Volume: calculated and measured

### C6H10Br2N2 (P21/c)
| source | value | notes |
|---|---|---|
| r²SCAN+rVV10 | 11.31 Å³/atom | calculated |
| lab | 11.59 Å³/atom | 100 K, diffraction |
| lab | 11.31 Å³/atom | 293 K, diffraction |

### chalcopyrite-type AgFeS2
| source | value | notes |
|---|---|---|
| PBE | 20.66 Å³/atom | calculated |
| r²SCAN+rVV10 | 20.44 Å³/atom | calculated |
| r²SCAN | 20.77 Å³/atom | calculated |
| lab | 20.62 Å³/atom | diffraction |
| lab | 20.04 Å³/atom | diffraction |

### Ga-I
| source | value | notes |
|---|---|---|
| PBE+D3 | 19.94 Å³/atom | calculated |
| LDA | 18.54 Å³/atom | calculated |
| PET-MAD-S 1.6 (machine-learned potential) | 19.18 Å³/atom | calculated |
| r²SCAN | 19.19 Å³/atom | calculated |
| PBEsol | 19.39 Å³/atom | calculated |
| lab | 19.59 Å³/atom | diffraction |

### CsPr2Ag3Te5 (Cmcm)
| source | value | notes |
|---|---|---|
| r²SCAN+rVV10 | 32.21 Å³/atom | calculated |
| lab | 32.10 Å³/atom | 293 K, diffraction |

### paralaurionite (Pb(OH)Cl)
| source | value | notes |
|---|---|---|
| vdW-DF-cx | 17.27 Å³/atom | calculated |
| rev-vdW-DF2 | 17.68 Å³/atom | calculated |
| r²SCAN+rVV10 | 17.26 Å³/atom | calculated |
| lab | 17.49 Å³/atom | diffraction |

### BaFe2(P2O7)2 (C2/c)
| source | value | notes |
|---|---|---|
| r²SCAN+U | 12.55 Å³/atom | calculated |
| lab | 12.44 Å³/atom | 298 K, diffraction |

### Chevrel-phase Mo3Te4
| source | value | notes |
|---|---|---|
| HSE06 | 25.76 Å³/atom | calculated |
| PET-MAD-S 1.6 (machine-learned potential) | 26.32 Å³/atom | calculated |
| r²SCAN0 | 25.89 Å³/atom | calculated |
| PBEsol | 24.72 Å³/atom | calculated |
| r²SCAN | 26.42 Å³/atom | calculated |
| lab | 24.94 Å³/atom | 293 K, diffraction |

### AlO(OH) (Pmn21)
| source | value | notes |
|---|---|---|
| r²SCAN | 7.05 Å³/atom | calculated |
| PBE0 | 7.05 Å³/atom | calculated |
| PET-OMat-S+D3(BJ) (machine-learned potential) | 7.112 Å³/atom | calculated |
| PBE | 7.255 Å³/atom | calculated |
| LDA | 6.78 Å³/atom | calculated |
| lab | 7.05 Å³/atom | diffraction |